Simulation summary

| formula | symmetry | system | lab value | theory | remark | result |
|---|---|---|---|---|---|---|
| SrPtO₃ (strontium platinum oxide) | P6₃22 | - | - | r²SCAN | - | formation enthalpy -1.7 eV atom⁻¹ |
| CaAlLaAg intermetallic | P4mm | on the lattice of CaMgLaAg | - | PBEsol | - | calculated band-gap energy 0.0 eV |
| Ba₃HfZrTiO₉ | P3m1 | - | - | LDA | - | conduction-band effective mass 0.64 m_e |
| BiTeF | P63mc | - | - | PBEsol | - | lowest zone-center optical phonon frequency (negative if imaginary) 11.73 cm-1; mean electronic dielectric constant ε∞ 9.522; long-wavelength index of refraction (isotropic average) 3.086 |
| NbSe (niobium selenide) | P6̄m2 | - | - | PBEsol+DMFT | - | largest long-lived d-shell local moment in the paramagnetic state 0.139 μB; largest equal-time local magnetic moment of any d shell 1.752 μB; quasiparticle mass renormalization 1.150 |
| Cs₂SrH₄ (cesium strontium hydride) | I4/mmm | - | - | PET-MAD-S 1.6+D3(BJ) (machine-learned potential) | - | C44 9.04 GPa; Hill-averaged Poisson ratio 0.193; vL (polycrystal) 3.072 km/s; polycrystalline shear wave velocity 1.896 km/s; Debye temperature from elastic constants 211.0 K |
| In2AlP2As | Cm | - | - | mBJ | - | orientationally averaged effective hole mass (harmonic average) 0.286 m_e |
| Hf₄CuZn intermetallic | P4/mmm | - | - | r²SCAN | - | formation enthalpy -0.2 eV atom⁻¹ |
| In₃Ga₂As₄Sb | R3m | -1% biaxial strain in the (0001) plane | - | PBEsol | - | strain energy 1.974 meV per atom; mean in-plane stress (negative in compression) -1.180 GPa |
| CsBaHgSb (cesium barium mercury antimonide) | F4̄3m | - | - | PBEsol | doubtful | static dielectric constant κ 32 |
| Rh₂InSn intermetallic | P4/mmm | - | - | PET-OMAD-S (machine-learned potential) | without LO-TO splitting | maximum zone-center phonon frequency (no LO-TO splitting) 202 cm-1 |
| InCu₃O₂ (indium copper oxide) | R3̄m | at 15 GPa | - | HSE12s+SOC | - | calculated band-gap energy 0.0 eV |
| LiSc₂NbO₆ (lithium scandium niobium oxide) | R3 | +3% biaxial strain in the (0001) plane | - | PBEsol0+SOC | - | lowest zone-center optical phonon frequency (negative if imaginary) 154.9 cm-1 |
| CdZrZn₂ intermetallic | P4/mmm | on the lattice of MgZrZn2 | - | r2SCAN+SOC | - | density of states within about 0.2 eV of the Fermi energy 0.394 states/eV per atom; average vF 6.585 10⁵ m/s |
| La₂AlTe (lanthanum aluminum telluride) | Cmcm | on the lattice of La2InTe | - | r²SCAN | without LO-TO splitting | maximum zone-center phonon frequency (no LO-TO splitting) 246 cm-1 |
| SrSi₂ (strontium silicide) | P3̄m1 | - | SrSi2 (P4332): volume = 23.26 Å³/atom (diffraction) | PET-OMAD-S (machine-learned potential) | - | volume 23 Å^3/atom |
| Hf₂InN (hafnium indium nitride) | R3̄m | - | - | MACE-MPA-0 (machine-learned potential) | - | C44 58.44 GPa; Hill-averaged Poisson ratio 0.300; vL (polycrystal) 4.331 km/s; polycrystalline shear wave velocity 2.317 km/s; Debye temperature from elastic constants 301.0 K |
| KLaSe₂ (potassium lanthanum selenide) | R3̄m | on the lattice of RbLaSe2 | - | PBEsol | - | conduction-band effective mass 0.66 m_e |
| Ti₃Mo₃C₄N₂ | P4mm | on the lattice of Ti3Ta3C4N2 | - | r²SCAN | - | density of states within about 0.4 eV of the Fermi energy 0.491 states/eV per atom |
| CMo₂ | P3̄m1 | - | MoC0.5 (alloy, β, hexagonal, P63/mmc): band gap = 0 eV (a metal, no gap) | HSE06 | - | calculated band-gap energy 0.0 eV |
| Na₂MnSnCl₆ (sodium manganese tin chloride) | R3 | - | - | PBEsol | - | formation enthalpy -1.4 eV atom⁻¹ |
| ScRuGe (scandium ruthenium germanide) | P6̄2m | - | - | HISS | - | calculated band-gap energy 0.0 eV |
| ScIn₂AlN₄ (scandium indium aluminum nitride) | R3m | +2% biaxial strain in the (0001) plane | - | GW (G0W0 from PBEsol) | - | calculated direct band gap 2.375 eV |
| Ta2GaGe | R3m | - | - | r²SCAN | - | density of states within about 0.2 eV of the Fermi energy 0.562 states/eV per atom; average vF 5.445 10⁵ m/s |